{"compound": "PtGeO4", "space_group": "Fdd2, orthorhombic", "system": "temperature: 300", "method": "HSE06 hybrid DFT", "lattice thermal conductivity along the most conductive direction at 300 K from the Boltzmann transport equation with HSE06 [W/mK]": 53.66, "κL,avg (300 K, isotopically pure, BTE, HSE06) [W/mK]": 38.77, "4ph share of the total scattering rate of heat-carrying phonons at 300 K (HSE06 phonon BTE) [%]": 5.3, "phonon mean free path at 50% cumulative lattice thermal conductivity at 300 K (BTE, HSE06) [nm]": 91.5, "a-axis lattice thermal conductivity at 300 K (BTE, HSE06) [W/mK]": 29.80, "κL along b at 300 K (BTE, HSE06) [W/mK]": 29.80}
{"compound": "half-Heusler NbCoSn", "system": "temperature: 300", "method": "HSE06 hybrid DFT", "lattice thermal conductivity along the most conductive direction at 300 K from the Boltzmann transport equation with HSE06 [W/mK]": 23.90, "κL,avg (300 K, isotopically pure, BTE, HSE06) [W/mK]": 24.59, "4ph share of the total scattering rate of heat-carrying phonons at 300 K (HSE06 phonon BTE) [%]": 3.2, "phonon mean free path at 50% cumulative lattice thermal conductivity at 300 K (BTE, HSE06) [nm]": 56.6, "a-axis lattice thermal conductivity at 300 K (BTE, HSE06) [W/mK]": 23.90, "κL along b at 300 K (BTE, HSE06) [W/mK]": 23.90, "experiment": "thermal conductivity 10.8 W/(m K) (polycrystal, 95% dense, 295 K, less the electrons' part, laser flash)"}
{"compound": "Ni2O3", "space_group": "C2/m, monoclinic", "system": "temperature: 300", "method": "HSE06 hybrid DFT", "remark": "without scattering by spins", "lattice thermal conductivity along the most conductive direction at 300 K from the Boltzmann transport equation with HSE06 [W/mK]": 40.86, "κL,avg (300 K, isotopically pure, BTE, HSE06) [W/mK]": 24.29, "a-axis lattice thermal conductivity at 300 K (BTE, HSE06) [W/mK]": 14.67, "κL along b at 300 K (BTE, HSE06) [W/mK]": 40.86, "c-axis lattice thermal conductivity at 300 K from the Boltzmann transport equation with HSE06 [W/mK]": 11.29}
{"compound": "ZnCoAlO4", "space_group": "P4122, tetragonal", "system": "temperature: 300", "method": "HSE06 hybrid DFT", "lattice thermal conductivity along the most conductive direction at 300 K from the Boltzmann transport equation with HSE06 [W/mK]": 39.63, "κL,avg (300 K, isotopically pure, BTE, HSE06) [W/mK]": 39.12, "4ph share of the total scattering rate of heat-carrying phonons at 300 K (HSE06 phonon BTE) [%]": 2.3, "phonon mean free path at 50% cumulative lattice thermal conductivity at 300 K (BTE, HSE06) [nm]": 194.1, "a-axis lattice thermal conductivity at 300 K (BTE, HSE06) [W/mK]": 36.92, "κL along b at 300 K (BTE, HSE06) [W/mK]": 36.92}
{"compound": "Mg2PN3", "space_group": "Cmc21", "system": "temperature: 300, grain: 20", "method": "HSE06 hybrid DFT", "lattice thermal conductivity along the most conductive direction at 300 K from the Boltzmann transport equation with HSE06 [W/mK]": 33.24, "κL,avg (300 K, isotopically pure, BTE, HSE06) [W/mK]": 29.44, "4ph share of the total scattering rate of heat-carrying phonons at 300 K (HSE06 phonon BTE) [%]": 5.4, "phonon mean free path at 50% cumulative lattice thermal conductivity at 300 K (BTE, HSE06) [nm]": 106.2, "a-axis lattice thermal conductivity at 300 K (BTE, HSE06) [W/mK]": 23.40, "κL along b at 300 K (BTE, HSE06) [W/mK]": 29.44}
{"compound": "TiGe7O16", "space_group": "Cmmm", "system": "temperature: 300", "method": "HSE06 hybrid DFT", "lattice thermal conductivity along the most conductive direction at 300 K from the Boltzmann transport equation with HSE06 [W/mK]": 43.75, "κL,avg (300 K, isotopically pure, BTE, HSE06) [W/mK]": 29.68, "4ph share of the total scattering rate of heat-carrying phonons at 300 K (HSE06 phonon BTE) [%]": 3.5, "phonon mean free path at 50% cumulative lattice thermal conductivity at 300 K (BTE, HSE06) [nm]": 54.4, "a-axis lattice thermal conductivity at 300 K (BTE, HSE06) [W/mK]": 21.97, "κL along b at 300 K (BTE, HSE06) [W/mK]": 20.31}
{"compound": "MoO(SO4)", "space_group": "P4/n", "system": "temperature: 300", "method": "HSE06 hybrid DFT", "remark": "without scattering by spins", "lattice thermal conductivity along the most conductive direction at 300 K from the Boltzmann transport equation with HSE06 [W/mK]": 15.78, "κL,avg (300 K, isotopically pure, BTE, HSE06) [W/mK]": 14.38, "a-axis lattice thermal conductivity at 300 K (BTE, HSE06) [W/mK]": 15.78, "κL along b at 300 K (BTE, HSE06) [W/mK]": 15.78, "c-axis lattice thermal conductivity at 300 K from the Boltzmann transport equation with HSE06 [W/mK]": 10.75}
{"compound": "LiCu2TaS4", "space_group": "P-42m, tetragonal", "system": "temperature: 300", "method": "HSE06 hybrid DFT", "lattice thermal conductivity along the most conductive direction at 300 K from the Boltzmann transport equation with HSE06 [W/mK]": 5.34, "κL,avg (300 K, isotopically pure, BTE, HSE06) [W/mK]": 4.21, "4ph share of the total scattering rate of heat-carrying phonons at 300 K (HSE06 phonon BTE) [%]": 13.8, "phonon mean free path at 50% cumulative lattice thermal conductivity at 300 K (BTE, HSE06) [nm]": 91.5, "a-axis lattice thermal conductivity at 300 K (BTE, HSE06) [W/mK]": 5.34, "κL along b at 300 K (BTE, HSE06) [W/mK]": 5.34}
{"compound": "Zn2Be11S12", "space_group": "C2, monoclinic", "system": "temperature: 300", "method": "HSE06 hybrid DFT", "lattice thermal conductivity along the most conductive direction at 300 K from the Boltzmann transport equation with HSE06 [W/mK]": 35.11, "κL,avg (300 K, isotopically pure, BTE, HSE06) [W/mK]": 26.20, "4ph share of the total scattering rate of heat-carrying phonons at 300 K (HSE06 phonon BTE) [%]": 8.6, "phonon mean free path at 50% cumulative lattice thermal conductivity at 300 K (BTE, HSE06) [nm]": 53.6, "a-axis lattice thermal conductivity at 300 K (BTE, HSE06) [W/mK]": 35.04, "κL along b at 300 K (BTE, HSE06) [W/mK]": 34.70}
{"compound": "CoSb2-type IrN2", "method": "HSE06 hybrid DFT", "lattice thermal conductivity along the most conductive direction at 300 K from the Boltzmann transport equation with HSE06 [W/mK]": 199.49}
{"compound": "BaSr3Ti4O12", "space_group": "I4mm, tetragonal", "method": "HSE06 hybrid DFT", "lattice thermal conductivity along the most conductive direction at 300 K from the Boltzmann transport equation with HSE06 [W/mK]": 4.79}
{"compound": "TiGeO4", "space_group": "I41md, tetragonal", "method": "HSE06 hybrid DFT", "lattice thermal conductivity along the most conductive direction at 300 K from the Boltzmann transport equation with HSE06 [W/mK]": 8.67}